DFT results

formula & symmetry & case & method & volume [Å³/atom] & measured \\
\hline
Au$_{3}$Cd & Pm$\bar{3}$m, #221 & - & PET-OMAD-S (machine-learned potential) & 17.5 & Au3Cd (P4/mmm): volume 17.46 Å³/atom (diffraction) \\
AgCu$_{2}$Sb & P3m1, #156 & - & PW91 & 17.5 & - \\
Ca$_{2}$Mg$_{4}$AsBi$_{3}$ & Cm, #8 & - & DFT (LDA) & 27.1 & - \\
Sn3MgO4 & Amm2 & - & PET-MAD-S 1.6+D3(BJ) (machine-learned potential) & 17.5 & - \\
Sr$_{2}$BiNbO$_{6}$ & P4/mmm, #123 & - & DFT-PBEsol & 15.0 & - \\
ZnTe & P6$_{3}$mc, #186 & -2% biaxial strain parallel to (0001) & PET-MAD-S 1.6+D3(BJ) (machine-learned potential) & 27.2 & unstrained ZnTe (F-43m): volume 28.22 Å³/atom (diffraction) \\
InGaAlN$_{3}$ & P3m1, #156 & - & DFT-PBE & 12.8 & - \\
ordered Sn$_{0.5}$Si$_{0.5}$O$_{2}$ & C222$_{1}$, #20 & - & DFT-PBE & 17.4 & - \\
ordered Al$_{0.5}$In$_{0.5}$N & P$\bar{4}$m2, #115 & - & SCAN & 12.7 & - \\
HgMnSeTe & P3m1, #156 & - & PW91+U & 31.9 & - \\
TaNbC & P3m1, #156 & under uniaxial strain of -1.2% in the [1$\bar{1}$00] direction & DFT-PBE & 14.0 & - \\
half-Heusler NbFeSb & - & - & PBE+U & 17.4 & - \\
Al$_{7}$Te$_{10}$ & R32, #155 & - & PET-OMat-S (machine-learned potential) & 34.2 & - \\
CsAuSe & Cmcm & +2.25% biaxial strain in the (001) plane & DFT-r2SCAN & 38.0 & unstrained CsAuSe (Cmcm): volume 35.34 Å³/atom (diffraction) \\
GeSi$_{2}$O$_{6}$ & C222, #21 & +1.6% biaxial strain parallel to (001) & DFT-r2SCAN & 14.6 & - \\
Ni$_{3}$Sn$_{4}$ & C2/m, #12 & -0.5% biaxial strain parallel to (001) & PET-OMAD-S (machine-learned potential) & 17.4 & unstrained Ni3Sn4 (C2/m): volume 17.86 Å³/atom (diffraction) \\
Mg5ZnO6 & C2/m & - & DFT-PBEsol & 9.4 & - \\
alpha-TeO$_{2}$ & - & - & DFT-PBE & 15.7 & volume 14.70 Å³/atom (diffraction) \\
Y3Si6N11 & P4bm & at 12 GPa & GFN1-xTB (tight binding) & 11.1 & - \\
IrCoAl4 & Cmmm & -0.75% uniaxial strain along [100] & MACE-MPA-0 (machine-learned potential) & 15.9 & - \\
YInGa$_{2}$N$_{4}$ & Cm, #8 & - & DFT-PBE & 12.3 & - \\
ordered ZnSn$_{0.5}$Si$_{0.5}$O$_{3}$ & R3, #146 & - & PBE+U & 10.3 & - \\
In$_{4}$Al$_{2}$P$_{3}$N$_{3}$ & Cm, #8 & - & DFT-PBEsol & 18.0 & - \\
calcite-type ScBO$_{3}$ & - & +1.2% biaxial strain parallel to (0001) & MACE-MPA-0 (machine-learned potential) & 10.4 & unstrained ScBO3 (R-3c): volume 9.93 Å³/atom (diffraction) \\